First-principles data

formula & space group & theory & B0 [GPa] & observed \\
\hline
V8Si3O16 & P-4m2 & r2SCAN+U & 167 & - \\
cubic KCrSe2 & No. 227 & r2SCAN+rVV10 & 55 & - \\
tetragonal La3Mn2C3 & No. 139 & r²SCAN & 87 & - \\
monoclinic NaGeRuO5 & No. 15 & r²SCAN & 103 & - \\
monoclinic AgAuBr3 & No. 12 & r2SCAN+rVV10 & 14 & - \\
orthorhombic YB3O6 & No. 72 & r²SCAN & 155 & - \\
monoclinic HgZn3Se3S & No. 8 & r2SCAN+rVV10 & 67 & - \\
Mo3Fe & Pm-3n & r²SCAN & 242 & - \\
hexagonal Ba5Tc6O18 & No. 187 & r²SCAN & 144 & - \\
monoclinic Mo5O14Cl2 & No. 8 & r2SCAN+rVV10 & 39 & - \\
211 MAX phase Ti2AlC & - & r²SCAN & 147 & bulk modulus 139.6 GPa (polycrystal, 298 K, resonant ultrasound spectroscopy) \\
cubic ScBe4Al & No. 216 & r²SCAN & 104 & - \\
rhombohedral TiTaN2 & No. 166 & r²SCAN & 318 & - \\
SrZrO3 & C2/c & r²SCAN & 72 & SrZrO3 (Pnma): bulk modulus 157 GPa (powder, quoted from McKnight et al. and Knight and Bull) \\
orthorhombic FeAsTe & No. 18 & r²SCAN & 119 & - \\
LiMoO2 & R-3m & r2SCAN+U & 105 & - \\
orthorhombic PbFe4PoO9 & No. 26 & r²SCAN & 79 & - \\
orthorhombic VPdAu & No. 44 & r²SCAN & 154 & - \\
hexagonal Co3Ni & No. 194 & PBEsol & 245 & - \\
cubic AlCr3S4 & No. 221 & r²SCAN & 95 & - \\
rhombohedral Ca3AgRuO6 & No. 167 & r²SCAN & 116 & - \\
Cu2ZrO4 & I41/a & r²SCAN & 214 & - \\
cubic NaFeAlH6 & No. 216 & r²SCAN & 76 & - \\
rhombohedral TaMn2C2 & No. 166 & PBEsol & 225 & - \\
V2RuSi6 & Cccm & r²SCAN & 202 & - \\
triclinic Li2Lu3HfTa2O11N & No. 1 & r²SCAN & 150 & - \\
orthorhombic Mn3Ga3C & No. 57 & PBEsol & 151 & - \\
tetragonal GeSi2O6 & No. 136 & r²SCAN & 291 & - \\
tetragonal NbV2Mn4Ga & No. 139 & r²SCAN & 113 & - \\
cubic NbTc2Sb & No. 225 & r²SCAN & 241 & - \\
rhombohedral In18As15S4 & No. 146 & r2SCAN+rVV10 & 48 & - \\
triclinic NiMo6S8 & No. 2 & r²SCAN & 76 & - \\